Simulation summary

## NbAs in I4_1md, no. 109
HISS+SOC results
computed electronic band gap: 0.00 eV
expt.: band gap = 0 eV (a metal, no gap)

## C2HgN2S2 in C2/m, no. 12, under 1 GPa pressure
HSE06+D3 results
computed electronic band gap: 3.46 eV

## VRh2Cu in Ama2, no. 40
HSE06 results
computed electronic band gap: 0.00 eV

## Pb2LaNbO6 in I4/m
HSE06 results
computed electronic band gap: 2.57 eV

## CsYTl2I6 in R3, no. 146
evGW0@r²SCAN results
computed electronic band gap: 5.06 eV

## Cs2HgSe2 in I4/mmm
sX-LDA results
computed electronic band gap: 2.17 eV
expt.: Cs2HgSe2 (Pbam): band gap = 2.9 eV (powder, diffuse reflectance)

## Z phase (TaCrN), biaxially strained by +1% in the (100) plane
HSE06 results
computed electronic band gap: 0.00 eV

## KRbPdO2 in C2/m, no. 12
TM results
computed electronic band gap: 1.49 eV

## cubic antiperovskite Sr3SnO
r²SCAN50+SOC results
computed electronic band gap: 1.84 eV

## Ga3AlAs2N2 in Cmm2
PBEsol results
computed electronic band gap: 0.00 eV

## Mg2Pb3S3Se2 in R-3m, -1% biaxial strain in the (10-10) plane
rev-vdW-DF2 results
computed electronic band gap: 0.55 eV

## B33 NiTi in Cmcm, -1.5% biaxial strain in the (001) plane, other dimensions held
HSE06 results
computed electronic band gap: 0.00 eV
expt.: unstrained NiTi (austenite, Pm-3m): band gap = 0 eV (metallic, no gap)

## CoAsS4 in C2/m, no. 12
r²SCAN+rVV10 results
computed electronic band gap: 0.53 eV

## GaGe in Cmc2_1, no. 36
HSE06 results
computed electronic band gap: 0.00 eV

## Pt in Cmcm, no. 63
PBEsol results
computed electronic band gap: 0.00 eV
expt.: Pt (Fm-3m): band gap = 0 eV (a metal, no gap)

## Fr2BaSrF6 in Fm-3m, no. 225, biaxially strained by +1% in the (111) plane
r²SCAN+D3(BJ) results
computed electronic band gap: 6.29 eV

## AuRhS2 in R-3m, no. 166
M06-SX results
computed electronic band gap: 2.02 eV

## γ-H2CdO2, biaxially strained by +1% in the (001) plane
evGW@r²SCAN results
computed electronic band gap: 4.54 eV
expt.: H2CdO2 (P-3m1): band gap = 4.45 eV (nanostructure, 40 nm, optical absorption)

## Ba2ScLiO4 in P4/mmm
HSE06 results
computed electronic band gap: 3.18 eV

## Mn3Pb in P4mm, no. 99
LDA results
computed electronic band gap: 0.00 eV

## AgSbS2 in Pnma
BEEF-vdW results
computed electronic band gap: 1.28 eV
expt.: AgSbS2 (miargyrite, monoclinic, Cc): band gap = 1.72 eV (powder, diffuse reflectance spectroscopy)

## CaIn2O4 in Fd-3m, no. 227, biaxially strained by -1.2% in the (001) plane
HSE06 results
computed electronic band gap: 3.58 eV
expt.: unstrained CaIn2O4 (orthorhombic, Pnma): band gap = 3.88 eV (powder, diffuse reflectance)

## Zr5Zn in P4/mmm, no. 123
HSE06 results
computed electronic band gap: 0.00 eV

## YBaCuFeO5 in P4mm, no. 99, ε_[001] = +1%, uniaxial
HSE06 results
remark: not the ground state; doubtful: the run may have ended in a false, metastable or unconverged electronic or spin state
computed electronic band gap: 0.00 eV